Computed values

1. WIr2 [Pnma], (103) surface: DFT (r2SCAN) work function Φ 5.02 eV
2. face-centered cubic gadolinium: DFT (r2SCAN) crystallographic density Dx 7.98 g/cm³, cohesive energy per atom 3.78 eV per atom; vs measured: Gd (P63/mmc): density = 7900.4 kg/m³ (298 K), cohesive energy = 398.9 kJ/mol (0 K)
3. triclinic Ba3Nb2O2(PO4)4 [P-1, No. 2]: r2SCAN+rVV10 net spin moment 0.00 μB/atom
4. rhombohedral Ba3ZnO4 [R-3c, No. 167], element: O: DFT (r2SCAN) mean O 1s core-level shift due to screening 1.21 eV
5. Ruddlesden-Popper Sr3Mo2O7: DFT (r2SCAN) atomic volume 13.6 Å³ per atom
6. tetragonal sodium tantalate [P4/mbm, No. 127]: DFT (r2SCAN) atomic volume 11.9 Å³ per atom; vs measured: NaTaO3 (Pnma): volume = 11.74 Å³/atom (diffraction)
7. Th2TiAl3 [R-3m], (01-12) surface: DFT (r2SCAN) surface energy per unit area 1.52 J/m2
8. trigonal MoNiP8 [P-31c, No. 163], (11-20) face, spin polarisation off: DFT (r2SCAN) work function Φ 4.84 eV
9. MnFeO(PO4) [Pnma]: hybrid DFT (HSE06) HSE06-calculated average altermagnetic (AM) splitting of opposite-spin bands 0.0093 eV
10. monoclinic MgBe2Se3 [Cc, No. 9]: derived from diffusion Monte Carlo on cohesion (with LDA's fixed nodes) and from the RPA on formation and cohesion (on r2SCAN's orbitals) cohesive-energy deficit in the random-phase approximation (RPA) 0.18 eV per atom
11. KMgBO3 [P213]: DFT (r2SCAN) calculated bandgap 5.14 eV
12. LTO Nd2NiO4: r2SCAN+U (remark: 4f moments left out) largest site-resolved magnetic moment 1.61 Bohr magnetons, net magnetization 0.00 T, E(lowest non-FM order) − E(FM) -120 meV per magnetic atom; vs measured: Nd2NiO4 (low-temperature tetragonal (LTT) Ruddlesden-Popper, P42/ncm): ordered moment = 3.2 μB (powder, for Nd, 1.5 K, earlier experiment)
13. rhombohedral cesium metaborate [R-3c, No. 167]: diffusion Monte Carlo on cohesion (with LDA's fixed nodes) diffusion Monte Carlo cohesive energy 5.53 eV per atom
14. LiNbO3-type magnesium metastannate, (11-26) face: DFT (r2SCAN) (remark: may be polar) surface energy per unit area 1.88 J/m2
15. triclinic NaBaP3O9 [P-1, No. 2]: r2SCAN+rVV10 shear modulus 24 GPa, Young's modulus (Y) 61 GPa
16. half-Heusler ZrPdPb [F-43m]: r2SCANh atomic volume 22.1 Å³ per atom
17. Cd4TeSe3 [P-43m]: hybrid DFT (HSE06) calculated lowest direct bandgap 1.40 eV
18. hexagonal MnPd5 [P-62m, No. 189]: DFT (r2SCAN) shear modulus 52 GPa, Young's modulus (Y) 140 GPa
19. MnGaF5 [C2/c]: r2SCAN+U net spin moment 0.00 μB/atom
20. cubic rubidium calcium fluoride: DFT (r2SCAN) calculated lowest direct bandgap 7.57 eV; vs measured: band gap = 10.9 eV
21. rhombohedral YInSe2 [R-3m, No. 166]: r2SCAN+rVV10 net spin moment 0.00 μB/atom
22. Tl2MnGeTe4 [I-42m]: hybrid DFT (HSE06) calculated lowest direct bandgap 0.80 eV, calculated band gap in the presence of spin-orbit coupling 0.66 eV
23. orthorhombic Mn2CoGe [Imm2, No. 44]: DFT (r2SCAN) energy liberated on incorporation of N2 2.53 eV per molecule, first-step gravimetric N2 capacity 2.9 %
24. orthorhombic LiSrCl3 [Pnma, No. 62]: DFT (r2SCAN) E_form -2.54 eV per atom